Sn2TeO6 (C2/c, No. 15), spin-unpolarized
functional: r²SCAN+rVV10
formation energy from the elements: -1.59 eV atom⁻¹

Zr6Ta2NbC2N7 (R-3m, No. 166)
functional: DFT-r2SCAN
net spin moment: 0.00 μ_B/atom

Ba3SrO3 (barium strontium oxide) (Pm-3m, No. 221)
functional: DFT-r2SCAN
net spin moment: 0.00 μ_B/atom

Zr4CrCo3As4 (zirconium chromium cobalt arsenide) (Pm, No. 6)
functional: DFT-PBEsol
B_0: 181 GPa

Sn2MoTe5 (tin molybdenum telluride) (P3, No. 143)
functional: r²SCAN+rVV10
formation energy from the elements: -0.24 eV atom⁻¹

Ge2WO7 (C2, No. 5)
functional: r²SCAN+rVV10
mass density: 5.65 g cm⁻³
energy relative to the most stable decomposition products: 121 meV atom⁻¹
atomization energy per atom: 5.60 eV atom⁻¹

BiScSnO5 (P21/c)
functional: r²SCAN+rVV10
volume per atom: 12.8 Å3/atom

ZrGe2N4 (P2_1/m, No. 11)
functional: DFT-r2SCAN
volume per atom: 13.0 Å3/atom

perovskite SrVO3, double counting: fixed, bands: r2scan, kelvin: 600
functional: r²SCAN+DMFT at 600 K with a fixed double counting, paramagnetic
DMFT gap in the paramagnetic phase: 0.0 eV
maximum single-axis long-lived local moment of the paramagnetic phase from DMFT: 0.35 μB
maximum DMFT instantaneous local moment √⟨m_z²⟩: 1.59 μB

BaMgMoO5 (P63/mmc)
functional: DFT-r2SCAN
formation energy from the elements: -2.45 eV atom⁻¹

SrMg2Se4 (strontium magnesium selenide) (Immm, No. 71)
functional: r²SCAN+rVV10
mass density: 4.42 g cm⁻³
energy relative to the most stable decomposition products: 105 meV atom⁻¹
atomization energy per atom: 3.77 eV atom⁻¹

VO2 (vanadium oxide) (P2_1/c, No. 14), bands: r2scan, kelvin: 600
functional: r²SCAN+DMFT on the frontier bands at 600 K, paramagnetic
PM-phase gap of the frontier-band model within DMFT: 1.6 eV
frontier-band DMFT long-time local moment: 1 μB
experiment: VO2 (monoclinic, P21/c): band gap 0.7 eV (low-temperature semiconducting phase)

Cu15O12(AsO4)2 (P-1, No. 2)
functional: DFT-r2SCAN
mass density: 6.14 g cm⁻³
energy relative to the most stable decomposition products: 90 meV atom⁻¹
atomization energy per atom: 4.06 eV atom⁻¹
total DOS at the Fermi energy: 0.22 per eV per atom

MnO (manganese oxide) (I-4m2, No. 119)
functional: DFT-HSE06
volume per atom: 13.1 Å3/atom
experiment: MnO (Fm-3m): volume 10.96 Å³/atom (diffraction)

ordered Ta1.5Nb1.5Ir11 (R3, No. 146)
functional: DFT-r2SCAN
largest atomic magnetic moment: 0.34 μB
magnetic polarization J: 0.00 T
Fermi-level spin polarization magnitude: 0.00 %
E(lowest non-FM order) − E(FM): -4 meV per magnetic atom

Ba2NiPdO5 (barium nickel palladium oxide) (P-1, No. 2)
functional: r²SCAN+U
mass density: 5.96 g cm⁻³
energy relative to the most stable decomposition products: 36 meV atom⁻¹